Formation energy, by material and method

Ba2MgPuO6 (Fm-3m). In the lab it is -2995.8 kJ/mol, or -3.1049 eV/atom (formation enthalpy, single crystal, 298.15 K). Calculations give -3.049 eV/atom with r²SCAN+U and -3.04 eV/atom with DFT (r2SCAN).

CaTiO3 (Pnma). In the lab it is -1661 kJ/mol, or -3.442 eV/atom (formation enthalpy, 298 K, Kubaschewski's thermochemical tables), -1660.6 kJ/mol, or -3.4422 eV/atom (formation enthalpy, 298 K) and -1658.5 kJ/mol, or -3.4379 eV/atom (formation enthalpy, perovskite, 298 K). Calculations give -3.544 eV/atom with DFT (LDA).

TbPO4 (I41/amd). In the lab it is -1969 kJ/mol, or -3.401 eV/atom (formation enthalpy, powder, 298.15 K, oxide-melt solution calorimetry). Calculations give -3.409 eV/atom with DFT (LDA), -3.185 eV/atom with hybrid DFT (HSE06) and -3.314 eV/atom with DFT (r2SCAN).

alpha-MoCl3. Experiment gives -403.3 kJ/mol, or -1.045 eV/atom (formation enthalpy, α, 298.15 K). Calculations give -1.142 eV/atom with HSE06+D3, -1.212 eV/atom with DFT (r2SCAN) and -1.308 eV/atom with r²SCAN+U+rVV10.

alpha-MoO3 (Pnma). Measurements give -745.2 kJ/mol, or -1.931 eV/atom (formation enthalpy, molybdite, 298 K), -770 kJ/mol, or -2 eV/atom (formation enthalpy, 298 K) and -755.3 kJ/mol, or -1.957 eV/atom (formation enthalpy, 298 K). Calculations give -2.182 eV/atom with DFT (LDA), -1.945 eV/atom with DFT-PBEsol and -2.041 eV/atom with DFT (r2SCAN).

Sr2Al2SiO7 (P-421m). Experiment gives -941.83 kcal/mol, or -3.4035 eV/atom (formation enthalpy, 298 K). Calculations give -3.299 eV/atom with DFT (r2SCAN) and -3.344 eV/atom with r²SCAN+rVV10.

Cu3Au-type ScPt3. In the lab it is -380 kJ/mol, or -0.98 eV/atom (formation enthalpy). Calculations give -1.119 eV/atom with DFT (r2SCAN), -1.066 eV/atom with DFT-PBEsol and -1.102 eV/atom with DFT (LDA).

AuSb2 (Pa-3). Measurements give -4.65 kcal/mol, or -0.0672 eV/atom (formation enthalpy, 298 K), -19.5 kJ/mol, or -0.0674 eV/atom (formation enthalpy, 298 K) and -19.46 kJ/mol, or -0.06723 eV/atom (formation enthalpy, 298 K). Calculations give -0.055 eV/atom with r²SCAN+rVV10, -0.081 eV/atom with DFT-PBE and -0.06 eV/atom with DFT (r2SCAN).

Y5Ru2 (C2/c). Experiment gives -191.1 kJ/mol, or -0.2829 eV/atom (formation enthalpy, powder, direct synthesis calorimetry at 1473 K). Calculations give -0.304 eV/atom with DFT-PBEsol, -0.326 eV/atom with DFT-PBE and -0.33 eV/atom with PET-OMat-S (machine-learned potential).

Na2MoO4 (Fd-3m). Measurements give -368 kcal/mol, or -2.28 eV/atom (formation enthalpy, 298 K) and -1534.3 kJ/mol, or -2.2717 eV/atom (formation enthalpy, cubic, 298 K). Calculations give -2.066 eV/atom with hybrid DFT (HSE06), -2.117 eV/atom with DFT-PBEsol and -2.078 eV/atom with PBE0.

HIO3 (P212121). Measurements give -55.4 kcal/mol, or -0.48 eV/atom (formation enthalpy, 298 K, derived from heat of reaction with aqueous N2H4, reaction calorimetry) and -230.1 kJ/mol, or -0.477 eV/atom (formation enthalpy, single crystal, 298 K). Calculations give -0.471 eV/atom with DFT (r2SCAN), -0.512 eV/atom with r²SCAN+D4 and -0.532 eV/atom with r²SCAN+rVV10.

CoCl2·6H2O (C2/m). In the lab it is -2130 kJ/mol for CoCl2(H2O)6, or -1.051 eV/atom (formation enthalpy, 298.15 K). Calculations give -1.102 eV/atom with r²SCAN+U+rVV10.

C14 Laves phase YbMg2. In the lab it is -41 kJ/mol, or -0.14 eV per atom (formation enthalpy, by high-temperature drop calorimetry) and -40.49 kJ/mol, or -0.1399 eV/atom (formation enthalpy, high-temperature drop calorimetry). Calculations give -0.126 eV/atom with DFT (r2SCAN), -0.092 eV/atom with MACE-MPA-0 (machine-learned potential) and -0.089 eV/atom with DFT-PBEsol.

KCdCl3 (Pnma). Experiment gives -844.7 kJ/mol, or -1.751 eV/atom (formation enthalpy, 298 K, quoted from Glushko's handbook). Calculations give -1.759 eV/atom with DFT (r2SCAN), -1.818 eV/atom with r²SCAN+rVV10 and -1.507 eV/atom with DFT-PBE.

NaH2PO4·2H2O (P212121). In the lab it is -2128.4 kJ/mol for NaH2PO4(H2O)2, or -1.5757 eV/atom (formation enthalpy, 298 K) and -2128 kJ/mol for NaH2PO4(H2O)2, or -1.575 eV/atom (formation enthalpy, 298 K). Calculations give -1.547 eV/atom with DFT (r2SCAN).

rock-salt NaF (Fm-3m). Experiment gives -136 kcal/mol, or -2.949 eV/atom (formation enthalpy, NaCl type, 298 K). Calculations give -2.712 eV/atom with DFT-PBE, -2.951 eV/atom with DFT (r2SCAN) and -2.827 eV/atom with PBE0.